Calculated properties

- anatase-type TaNO, (001) biaxial strain, ε = +0.75%: B3LYP calculated smallest valence-to-conduction band gap at the same k-point 2.925 eV; vs experimental value: unstrained TaNO (C2/m): smallest direct gap = 2.59 eV (powder, optical)
- YCuIn<sub>5</sub> intermetallic (space group P4/mmm): PET-OMAD-S (machine-learned potential) lowest zone-center optical phonon frequency (negative if imaginary) 57.87 cm^-1
- titanium tungsten carbide (Ti<sub>2</sub>W<sub>3</sub>C<sub>5</sub>) (space group Amm2): HSEsol+SOC DOS near E<sub>F</sub> (about ±0.2 eV) 0.476 states/eV per atom
- CdCu<sub>6</sub>In intermetallic (space group P-6m2): PET-OMAD-S (machine-learned potential) formation energy 0.01 eV atom⁻¹
- Y2ScInN4 (space group R3m): B1WC calculated smallest valence-to-conduction band gap at the same k-point 2.559 eV
- LiYPtSn intermetallic (space group F-43m): DFT-LDA (remark: without LO-TO splitting) highest Γ-point phonon frequency 336 cm^-1
- W4NbC5 (space group Amm2): AM05 (remark: doubtful: it includes the strain energy of another functional's geometry) formation energy -0.22 eV atom⁻¹
- SiS2 (space group P3221), at 3 GPa: hybrid DFT (HSE06) lowest zone-center optical phonon frequency (negative if imaginary) 71.71 cm^-1
- francium rubidium titanium chloride (FrRbTiCl<sub>6</sub>) (space group F-43m): DFT (r2SCAN) (remark: without LO-TO splitting) highest Γ-point phonon frequency 324 cm^-1
- manganese hafnium nitride (MnHfN<sub>2</sub>) (space group P3m1): DFT (PBEsol) average volume per atom 10.7 Å^3/atom
- Nb<sub>8</sub>AgPd<sub>3</sub> intermetallic (space group C2/m): r2SCAN+SOC DOS near E<sub>F</sub> (about ±0.4 eV) 0.689 states/eV per atom, mixing enthalpy with respect to Fmmm Nb<sub>2</sub>Pd and Fmmm Nb<sub>2</sub>Ag -0.630 meV/atom
- hexagonal gallium(III) phosphide: PBEsol+D4 static dielectric constant ε<sub>0</sub> 12.1; vs experimental value: GaP (zincblende, F-43m): static permittivity = 11.1 (300 K)
- calcium cadmium oxide (CaCdO<sub>2</sub>) (space group Pnma): SCAN+rVV10 formation energy -2.23 eV atom⁻¹
- FrKBrCl (space group P2/m): hybrid DFT (HSE06) average electron effective mass 0.38 mₑ
- Be<sub>2</sub>Cd<sub>2</sub>SeS<sub>3</sub> (space group Pm): hybrid DFT (HSE06) calculated VBM–CBM gap 3.04 eV
- ScPdSn intermetallic (space group F-43m): DFT (PBEsol) K<sub>0</sub> 105 GPa